Ga₇P₅As₂ in R3m, #160, biaxially strained by +3% in the (101̄0) plane by LAK => computed VBM–CBM gap 1.25 eV
C15 ScIr₂ in Fd3̄m, #227, biaxially strained by -0.8% in the (110) plane by PW91 => computed VBM–CBM gap 0.00 eV; vs measured: unstrained ScIr2 (C15, Fd-3m): band gap 0 eV (a metal, no gap)
PbTi₂HfO₆ in P4/mmm, #123 by HSE06 hybrid DFT => computed VBM–CBM gap 0.00 eV
W₂Mo₂STe₇ in Pm, #6, [100] axis strained uniaxially by -1% by HSE06@PBE => computed VBM–CBM gap 1.11 eV
Pb₂TiSnO₆ in Pmm2, #25, at a pressure of 8 GPa by GW (G₀W₀@PBEsol) => computed VBM–CBM gap 3.93 eV
Cd2ZnS2Se in I-4m2, -0.5% biaxial strain in the (001) plane by DFT-LDA => computed VBM–CBM gap 1.08 eV
ordered HgS₀.₅Te₀.₅ in R3m, #160 by r2SCAN+rVV10 => computed VBM–CBM gap 0.00 eV
IrMoNi₂Si₄ in Pm, #6, using the IrCoNi₂Si₄ cell parameters by DFT (PBEsol) => computed VBM–CBM gap 0.00 eV
ordered Ge₀.₂₅Si₀.₇₅O₂ in P2/m, #10, under biaxial strain of +2% in the (001) plane, other dimensions fixed by HSE06@PBE => computed VBM–CBM gap 4.88 eV
In₃AlP₃Sb in Pmm2, #25, using the In₃AlAs₃Sb cell parameters by HSE06 hybrid DFT => computed VBM–CBM gap 0.87 eV
Mg₄SnZnO₆ in P2/m, #10 by HSE06@PBE => computed VBM–CBM gap 1.54 eV
Al2NP in P-4m2, on the lattice of Ga2NP by RPBE => computed VBM–CBM gap 0.00 eV
GaAl₂N₃ in Cm, #8, [100] axis strained uniaxially by -1.2% by HSE06@PBE => computed VBM–CBM gap 4.51 eV; vs measured: GaAl2N3 (alloy, P63mc): band gap 4.87 eV (film, optical transmittance and reflectance)
rhombohedral AsI₃, using the SbI₃ cell parameters by HSE06@PBE => computed VBM–CBM gap 2.81 eV; vs measured: unstrained AsI3 (R-3): band gap 2.08 eV (293 K, indirect, optical absorption)
In4SeS3 in P3m1 by GW (G₀W₀@PBE) => computed VBM–CBM gap 1.29 eV
InGaO₃ II, biaxially strained by -1.5% in the (112̄0) plane by HSE06@PBE => computed VBM–CBM gap 3.46 eV; vs measured: unstrained InGaO3 (β-Ga2O3 type, C2/m): band gap 3.3 eV (approximate)
8H-SiC in P6₃mc, #186 by optB88-vdW => computed VBM–CBM gap 1.93 eV; vs measured: band gap 2.86 eV (8H, indirect, exciton gap)
Cr₂WMoN₄ in P3̄m1, #164, P3m1 ordered phase, 18% dissimilar pairs by r2SCAN+rVV10 => computed VBM–CBM gap 0.00 eV
ordered Cd₀.₅Hg₀.₅Te in P3m1, #156 by HSE06 hybrid DFT => computed VBM–CBM gap 0.30 eV
Mo₄S₆SeTe in Pm, #6 by LDA (VWN) => computed VBM–CBM gap 0.43 eV
FePtNi₂ in Pmma, #51, biaxially strained by +3% in the (100) plane by DFT (PBEsol) => computed VBM–CBM gap 0.00 eV
MoSSe, 2D sheet, uniaxially strained in-plane by -0.75%, normal to a shortest lattice vector by GFN1-xTB (tight binding) => computed VBM–CBM gap 1.28 eV
Ga₃AsSb₂ in P3m1, #156, biaxially strained by +1% in the (0001) plane by PBE+D4 => computed VBM–CBM gap 0.00 eV
ordered Mg₀.₅Hg₀.₅Se in Pm, #6, biaxially strained by -0.5% in the (001) plane by HSE06@PBE => computed VBM–CBM gap 1.34 eV